Simulation summary

Within HSE06@PBE, AlTaO4 (Pbcn) (+1% biaxial strain in the (010) plane) is found to have a calculated lowest direct bandgap of 5.354 eV. ordered Ge0.5Si0.5O2 (F-43m) was studied in GGA-PBE, where its calculated lowest direct bandgap equals 4.004 eV. Within r2SCAN+rVV10, Ba3Hf3Al2N2 (P-4m2) is found to have a calculated band-gap energy of 0.00 eV. 2H-SiC (P63mc) was studied in GGA-PBEsol, where its average volume per atom equals 10.4 Å3/atom. In the lab, it shows a volume of 10.34 Å³/atom (diffraction). Within LDA, Al2Cd (P-3m1) is found to have a bulk modulus K of 77 GPa. Within LDA, BiNb (I41md) (+1.6% (001) biaxial strain, out-of-plane dimension fixed) is found to have an elastic strain energy of 10.94 meV/atom and a mean in-plane stress (negative in compression) of 4.707 GPa. R8 Si was studied in PET-OMAD-S (machine-learned potential), where its G_Hill equals 41.56 GPa, its isotropic Young's modulus in the Voigt–Reuss–Hill (VRH) scheme equals 106.7 GPa, its E − E(diamond structure) equals 116.8 meV/atom, its ν (Hill average) equals 0.284, its H_V (empirical estimate) equals 6.276 GPa and its v_L (polycrystal) equals 7.217 km s⁻¹. In the lab, Si (Fd-3m) shows a shear modulus of 66.2 GPa, a Young's modulus of 160 GPa (300 K, nominal value) and a longitudinal speed of sound of 9050 m/s (average value). In the lab, Si (cubic, Fd-3m) shows a Poisson's ratio of 0.28. In the lab, Si (diamond, Fd-3m) shows a Knoop hardness of 1150 kgf/mm² (300 K). Ni4CoSi10 (Immm) was studied in PET-OMat-S (machine-learned potential), where its G_Hill equals 45.05 GPa, its isotropic Young's modulus in the Voigt–Reuss–Hill (VRH) scheme equals 122.4 GPa, its ν (Hill average) equals 0.358, its v_L (polycrystal) equals 6.496 km s⁻¹, its shear sound speed (polycrystalline) equals 3.051 km s⁻¹ and its Debye temperature Θ_D from the average sound velocity equals 433.2 K. Within EAM (force field), Cu3Au-type Cu3Pt is found to have an average volume per atom of 11.8 Å3/atom. Within MACE-MPA-0 (machine-learned potential), Be3CdS2Se2 (P3m1) (under 8 GPa pressure) is found to have a C44 of 16.56 GPa. TaNaN2 (R-3m) was studied in HSE06@PBE, where its calculated band-gap energy equals 2.33 eV. Within GGA-PBE, ordered Sn0.5Ge0.5O2 (Cmmm) is found to have a bulk modulus K of 188 GPa. Ti2SrPbO6 (P4mm) (lattice parameters set to BaSrTi2O6 values) was studied in GGA-PBE (remark: doubtful), where its electron band mass equals 0.74 m_0. KRbTe3 (Cmc21) was studied in MACE-MPA-0 (machine-learned potential), where its bulk modulus K equals 13 GPa. VHf2CN2 (Imm2) was studied in r²SCAN (remark: not the ground state; doubtful), where its maximum distance from Hf to its first-shell neighbors equals 2.244 angstrom. zinc-blende CdS (uniaxial [001] strain of +3%, laterally clamped) was studied in PW91, where its calculated lowest direct bandgap equals 0.876 eV. Measurements on unstrained CdS (F-43m) find a band gap of 2.5 eV. ordered MnS0.8Se0.2 (Cm) was studied in GGA-PBEsol, where its magnetic moment per atom equals 2.36 Bohr magnetons per atom. Ni2PtVSi4 (Pm) was studied in GGA-PBEsol, where its enthalpy of formation equals -0.38 eV/atom. Within GGA-PBE, ZnCd3O4 (Pm-3m) is found to have an average volume per atom of 12.9 Å3/atom. Zr3Pb2CaO9 (P4mm) was studied in MACE-MPA-0+D3(BJ) (machine-learned potential), where its enthalpy of formation equals -2.87 eV/atom. Ge3Si (P3m1) (-1.5% biaxial strain in the (0001) plane) was studied in Tersoff (force field), where its lowest optical-branch frequency at the BZ center (negative for an imaginary mode) equals 76.15 1/cm. Within GGA-PBE, Zr2Ni (I4/mcm) (at 4.5 GPa) is found to have a density of states within about 0.2 eV of the Fermi energy of 0.980 states/eV per atom. ordered RbBr0.5I0.5 (P4/mmm) (lattice parameters set to Cs2BrI values) was studied in GW (G₀W₀@PBE), where its calculated lowest direct bandgap equals 5.164 eV. Within MACE-MPA-0 (machine-learned potential), Ge2SiN4 (Imma) is found to have an average volume per atom of 9.5 Å3/atom. Within PET-OMat-S (machine-learned potential), tetragonal VPbO3 is found to have an average volume per atom of 14.5 Å3/atom. In the lab, VPbO3 (P4mm) shows a volume of 13.53 Å³/atom (300 K, diffraction). Within BLYP, ordered GaP0.5Sb0.5 (R3m) is found to have a calculated band-gap energy of 0.00 eV. Within GGA-PBE, CrAuZn2 (P4/mmm) (remark: not the ground state) is found to have a density of states within about 0.2 eV of the Fermi energy of 0.454 states/eV per atom, a Fermi velocity averaged over the Fermi surface of 4.204 10⁵ m/s, a spin polarisation in the vicinity of the Fermi level of -13.33 % and a maximum local spin moment of 2.946 Bohr magnetons. β-La was studied in revTPSS, where its bulk modulus K equals 27 GPa. In experiments on it, the bulk modulus is 24.8 GPa (fcc). ordered Sc0.8Al0.2N (Immm) was studied in GGA-PBEsol, where its maximum distance from N to its first-shell neighbors equals 2.244 angstrom. ordered Si0.5Ge0.5 (P21/m) was studied in GGA-PBE, where its electron band mass equals 0.27 m_0. CuInP2O6 (C2) was studied in PBE+D3(BJ), where its lattice constant a equals 5.185 angstrom, its lattice constant b equals 8.961 angstrom, its c equals 5.583 angstrom, its mass density equals 4.426 g/cm3, its nearest-neighbor distance averaged over all atoms equals 1.671 angstrom and its conventional unit-cell parameter β equals 103.4 °. ordered WReSe3.5Te0.5 (Pm) (under uniaxial strain of +1.5% in the [100] direction) was studied in PBE+D3(BJ), where its maximum distance from Se to its first-shell neighbors equals 2.601 angstrom and its mean strain normal to the load axis equals -0.347 %.